DFT results

Formula  Symmetry  System  Functional  Remark  Result  experimental value
α-Ti  P6₃/mmc, hexagonal  +3% shear strain between [11-20] and [1-100]  MEAM (force field)  -  lowest optical phonon at the zone centre (negative if imaginary) 171.4 cm⁻¹  -
MgS₄SeZn₄  R3m, rhombohedral  -  GGA-PBEsol  -  volume 20.4 Å³ per atom  -
Ge₂P₆SiZn₃  C2, monoclinic  -  r²SCAN  -  lowest optical phonon at the zone centre (negative if imaginary) 103.8 cm⁻¹  -
Al₂S₂Se₂Sr  Cccm, orthorhombic  -  PET-OMat-S (machine-learned potential)  -  formation energy -1.37 eV per atom  -
laitakarite (Bi₄Se₃)  -  +3% biaxial strain in the (0001) plane  vdW-DF3-opt1  -  lowest optical phonon at the zone centre (negative if imaginary) 27.25 cm⁻¹  -
Lu2Si2O7  Fd-3m  -  r²SCAN+rVV10  -  theoretical smallest direct gap 5.898 eV  Lu2Si2O7 (C2/m): optical gap = 7.15 eV (10 K, exciton peak in synchrotron VUV luminescence excitation)
α-MgO₄S  -  -  r²SCANh  -  theoretical band gap 7.62 eV  -
MgAl2Te4  P4/nbm  -  GGA-PBEsol  doubtful: the cell is unstable against strain in DFT  elastic constant C11 -91.63 GPa; elastic constant C12 164.7 GPa; elastic constant C13 16.65 GPa; elastic constant C33 92.78 GPa; elastic constant C44 3.85 GPa  -
Ge₇SiW₄  Imm2, orthorhombic  -  PET-OMAD-S (machine-learned potential)  -  bulk modulus 190 GPa  -
Ge₂HfO₈Si  C2/m, monoclinic  -  PET-OMAD-S (machine-learned potential)  -  volume 9.7 Å³ per atom  -
AgIn₂NaS₂Te₂  C2, monoclinic  -  r²SCAN  -  density 4.721 g/cm³; mean distance to the nearest neighbour 2.612 Å; lattice constant a 8.817 Å; lattice constant b 11.65 Å; lattice constant c 6.189 Å; β of the conventional cell 131.2 °  -
Bi₂HgSn  I-42d, tetragonal  -  BEEF-vdW  -  theoretical band gap 0.00 eV  -
AlCuSe₄Si  I-4, tetragonal  -  r²SCAN+D3(BJ)+SOC  doubtful  mean electron effective mass 1.05 electron masses  -
Br₅Cs₂Mo  P4/mmm, tetragonal  -  SCAN  not the ground state  largest spin moment on one atom 2.566 μB  -
CsCl2  I4/mmm  -0.5% uniaxial strain along [100]  GGA-PBEsol  -  volume 37.5 Å³ per atom  -
Cd6ZnSe3Te4  R3m  -  HSEsol  -  volume 30.4 Å³ per atom  -
Al₂RuW  Cmcm, orthorhombic  -  HSE  -  density of states within about 0.2 eV of the Fermi level 0.557 states/eV per atom  -
S₂Sc₂Te  Immm, orthorhombic  +1.5% biaxial strain in the (100) plane  PET-OMAD-S (machine-learned potential)  -  volume 24.7 Å³ per atom  -
Mg2BC2  I4/mmm  -  GGA-PBEsol  -  density of states within about 0.2 eV of the Fermi level 0.191 states/eV per atom  -
LiNaS  F-43m, cubic  -  r²SCAN  -  mean electron effective mass 0.37 electron masses  -
AuCsCuTe₂  Cmme, orthorhombic  -  HSE  doubtful: it relaxed to a cell whose proportions differ from the given one's by over 8%  density of states within about 0.2 eV of the Fermi level 0.262 states/eV per atom; shear modulus (Hill average) 6.99 GPa; Young's modulus (Hill average) 17.05 GPa; Poisson's ratio (Hill average) 0.221; longitudinal speed of sound in a polycrystal 1.755 km/s; transverse speed of sound in a polycrystal 1.051 km/s  -
In4AlAs4Sb  R3m  -  r²SCAN  -  theoretical band gap 0.21 eV  -
CaLaPtCu  P3m1  -  HSE  -  volume 25.7 Å³ per atom  -
CdPb₅Se₆  C2/m, monoclinic  -  PET-MAD-S 1.6 (machine-learned potential)  -  bulk modulus 48 GPa  -
AgBa₂Br₆Na  R3, rhombohedral  at 0.5 GPa  DD-r²SCANH  -  theoretical band gap 5.88 eV  -
AuIn₂SbTe₂  I-4m2, tetragonal  -  rVV10  -  formation energy -0.12 eV per atom  -
AgAu₂CoIn  P3m1, trigonal  -  LDA  -  net magnetic moment 0.27 μB per atom  -
HgTe  P42/mnm  +1.5% biaxial strain in the (001) plane  optPBE-vdW  -  energy relative to the unstrained cell 2.167 meV/atom; mean in-plane stress, positive in tension 0.592 GPa  -
Al₄Ir₅Li  P4/mmm, tetragonal  -  HSE  -  theoretical band gap 0.00 eV  -
C₃Ge₅  R3m, rhombohedral  on the lattice of Si5C3  GGA-PBEsol  -  density of states within about 0.2 eV of the Fermi level 0.228 states/eV per atom  -
CGaV₂  R3m, rhombohedral  -  GGA-PBEsol  -  bulk modulus 190 GPa  -
hexagonal GeMn₃  -  +2.4% biaxial strain in the (0001) plane  r²SCAN  -  net magnetic moment 2.73 μB per atom  unstrained GeMn3 (D0_22, I4/mmm): saturation moment per atom = 0.23 μB (298 K, composition Mn3.4Ge)